| Compound | Space group | System | Functional | Remark | Result | observed |
|---|---|---|---|---|---|---|
| cubic NbTa3Ag4O12 | Im-3m, no. 229 | - | DFT-PBEsol | - | mean electron mass 0.33 electron masses | - |
| trigonal InAg4Au | P3m1, no. 156 | - | PET-OMat-S (machine-learned potential) | - | shear modulus (Hill average) 22.80 GPa; Young's modulus (Hill average) 62.43 GPa; elastic constant C11 101.6 GPa; elastic constant C12 67.58 GPa; elastic constant C13 62.59 GPa; elastic constant C33 128.5 GPa | - |
| Zn9Hf2Sc | - | slab model of the (100) surface, with a thickness of about 8 Å, orientation given in the ordered crystal's own axes | DFT-HSE06 | - | density of states within about 0.2 eV of the Fermi level 0.432 states/eV per atom | - |
| PH4Br | P4/nmm | sheet, 2 layers | r²SCAN+D3(BJ) | - | calculated band gap 4.01 eV | - |
| hexagonal SnCrO2 | P6_3/mmc, no. 194 | neutral interstitial Cr (Cr_i), calculated in a cell of 32 atoms | PBEsol+DMFT | - | largest lasting moment of a d shell in the paramagnet 3.629 μB; largest instantaneous moment of a d shell 3.833 μB | - |
| tetragonal Fe2CaSiP | I4mm, no. 107 | - | PET-OMat-S (machine-learned potential) | - | volume 14.7 Å³ per atom | - |
| Rb2K2OBr2 | I4/mmm | neutral K-on-Rb antisite, 35-atom cell | DFT-HSE06 | - | calculated widest gap near the Fermi level 2.123 eV; calculated gap between filled and empty levels 2.123 eV | - |
| tetragonal GaMnGe | I4/mmm, no. 139 | - | rVV10+SOC | - | net moment 0.53 μB per atom | GaMnGe (P4/nmm): saturation moment per atom 0.5533 μB (4.2 K, saturation magnetization) |
| ZnIn3AsSe4 | P1 | neutral Se interstitial, 36-atom cell, from the pure elements | DFT-r2SCAN | - | defect formation energy 1.59 eV | - |
| (11-20) hexagonal Sc4GaC2Bi surface | P-6m2, no. 187 | thickness t = 5.0 Å | DFT-PBEsol | - | work function 3.53 eV | - |
| (11-20) hexagonal AlRbPH surface | P6_3mc, no. 186 | thickness t = 9.9 Å | HSE03 | - | ionization potential 3.74 eV | - |
| MgCd2S3 | Immm | Se substituting for S (site 2 of 2), 1 in 15 | r²SCAN+D3(BJ) | - | substitution energy 0.43 eV | - |
| orthorhombic ZnLaGe2 | Cmcm, no. 63 | - | DFT-HSE06 | doubtful: it includes the strain energy of another functional's geometry | energy of formation -0.58 eV per atom | - |
| rhombohedral MgCaP2Se6 | R3, no. 146 | nanosheet, 4-layer | r²SCAN+rVV10 | - | calculated band gap 2.45 eV | - |
| (110) chalcopyrite SnCdSb2 surface | - | thickness t = 13.8 Å | SCAN+rVV10 | doubtful: it includes the strain energy of another functional's geometry | surface energy 0.55 J/m² | - |
| breyite (CaSiO3) | P-1 | Sb substituting for Si (site 1 of 3), 1 in 6 | WC | - | net spin moment of the cell 1 μB; largest spin moment on one atom 0.324 μB | - |
| (110) orthorhombic Sn2PbS2Se surface | Cmc2_1, no. 36 | thickness t = 17.0 Å | rev-vdW-DF2 | doubtful: the cells may differ in a second way, such as a distortion that only some of them made, so their differences needn't come from the stated change | electron affinity 3.73 eV | - |
| (11-20) rhombohedral Zn2Hg2MgTe5 surface | R3m, no. 160 | thickness t = 6.7 Å | MS0 | - | ionization potential 5.28 eV | - |
| monoclinic Al5As2Sb3 | Cm, no. 8 | Sn on the Sb site (SnSb) (site 2 of 2), 1 out of 9 | DFT-r2SCAN | - | calculated gap between filled and empty levels 0.000 eV | - |
| CoPtNiAl | R3m | (11-20) surface, 4.0 Å film | PBEsol+SOC | - | surface energy 1.98 J/m² | - |
| Pd2Sn | P-62m | - | DFT-HSE06 | doubtful | density of states within about 0.2 eV of the Fermi level 0.230 states/eV per atom | - |
| NiPt3 | - | slab model of the (100) surface, thickness ≈ 8 Å, Co substituted for the outermost Ni | DFT-r2SCAN | - | density of states within about 0.2 eV of the Fermi level 1.032 states/eV per atom; spin polarisation near the Fermi level -35.96 %; largest spin moment on one atom 2.275 μB | - |
| Sr2MgPoO6 | C2/m | neutral Sr vacancy, 30-atom cell, from the pure elements | OFR2 | doubtful: it includes the strain energy of another functional's geometry | defect formation energy 9.42 eV | - |
| orthorhombic CoNb2Si2 | Immm, no. 71 | - | DFT-HSE06 | - | volume 13.8 Å³ per atom | - |
| hexagonal SnAg2 | P-62m, no. 189 | Cd on the Ag site (CdAg) (13-fold site), 1 out of 18 | DFT-HSE06 | - | density of states within about 0.4 eV of the Fermi level 0.269 states/eV per atom | - |
| monoclinic Ag2Au5Mg | C2/m, no. 12 | neutral Mg-site vacancy (VMg), calculated in a cell of 32 atoms | DFT-PBEsol | - | density of states within about 0.4 eV of the Fermi level 0.293 states/eV per atom | - |
| L12 titanium trialuminide | Pm-3m, no. 221 | Pb on the Al site (PbAl), 1 out of 24 | DFT-r2SCAN | doubtful | substitution energy 2.17 eV | - |
| tetragonal Zn2AgPt2 | P4/mbm, no. 127 | - | DFT-PBEsol | - | energy of formation -0.35 eV per atom | - |
| (11-20) hexagonal CuCoRu2 surface | P-6m2, no. 187 | thickness t = 6.5 Å | HSEsol | doubtful | work function 4.35 eV | - |
| tetragonal rubidium aluminate (RbAlO2) | I-42d, no. 122 | (110) surface plane, thickness t = 7.9 Å | DFT-HSE06 | - | electron affinity 1.30 eV | - |
| tetragonal ScMg4Se5 | I4/mmm, no. 139 | - | SOGGA | doubtful: it includes the strain energy of another functional's geometry | energy of formation -1.27 eV per atom | - |
| trigonal Zn3Cd2MgS6 | P31m, no. 157 | - | DFT-PBEsol | - | energy of formation -0.82 eV per atom | - |